When InS (Pnnm) is calculated with GLLB-SC, the computed VBM–CBM gap is 2.64 eV. When it is measured, the band gap is 2.07 eV (β, orthorhombic, indirect).

We ran DFT-PBE on YLuAl2O6 (I-42m, #121) (cell parameters taken from LaLuAl2O6) and found that its computed VBM–CBM gap is 3.73 eV.

When Li2NbBiO6 (R-3, #148) (+2.25% equibiaxial strain in (0001)) is calculated with SCAN, the computed VBM–CBM gap is 1.46 eV.

When Co4N (Pm-3m) is calculated with r²SCAN+rVV10, the computed VBM–CBM gap is 0.00 eV.

When HfSnSiGeO8 (I-4m2, #119) is calculated with HSE06@PBE, the computed VBM–CBM gap is 4.77 eV.

When InGaP2 (P3m1, #156) is calculated with DFT-PBE, the computed VBM–CBM gap is 0.72 eV. Experimentally, Ga0.5In0.5P (alloy, F-43m) has a band gap of 1.9 eV (298 K, direct, random alloy (disordered Ga/In)).

When tetragonal NaNbO3 (P4/mbm, #127) (+2% equibiaxial strain in (110)) is calculated with HSE06@PBE, the computed VBM–CBM gap is 3.39 eV. When unstrained NaNbO3 (Pbcm) is measured, the band gap is 3.26 eV.

We ran PBE0@PBE on SiO2 (C2, #5) and found that its computed VBM–CBM gap is 8.31 eV. Experiment gives SiO2 (quartz, P3121) a band gap of 9.0 eV (approximate).

We ran WC on Nb3AlN4 (Pm-3m, #221) and found that its computed VBM–CBM gap is 0.00 eV.

We ran PBE+D3(BJ) on NbW3S8 (P-6m2, #187) (-2% equibiaxial strain in (0001)) and found that its computed VBM–CBM gap is 0.00 eV.

When fluorite-type PtGa2 (Fm-3m) is calculated with PW91, the computed VBM–CBM gap is 0.00 eV. When PtGa2 (Fm-3m) is measured, the band gap is 0 eV (CaF2 type, a metal, no gap).

We ran WC on MgCu2O4 (I41/a, #88) (P = 1.5 GPa) and found that its computed VBM–CBM gap is 0.51 eV.

We ran DFT-r2SCAN on Na2TaNbO6 (P4/mmm, #123) and found that its computed VBM–CBM gap is 2.31 eV.

We ran DFT-HSE06 on BaSrTi2O6 (P4mm, #99) and found that its computed VBM–CBM gap is 3.27 eV. Experimentally, Ba0.5Sr0.5TiO3 (alloy, Pm-3m) has an optical gap of 3.05 eV (film, spin-coated at 5500 rpm on Si(100), annealed 850 C, reflectance Tauc plot).

We ran GW (G0W0 from PBE) on 6H-SiC (P63mc, #186) (initial space group P63mc) and found that its computed VBM–CBM gap is 2.90 eV. Experiment gives it a band gap of 3.02 eV (6H).

We ran r²SCAN+rVV10 on α-PbO and found that its computed VBM–CBM gap is 1.57 eV. In experiments on it, the band gap is 1.9 eV (tetragonal alpha-PbO, optical measurement).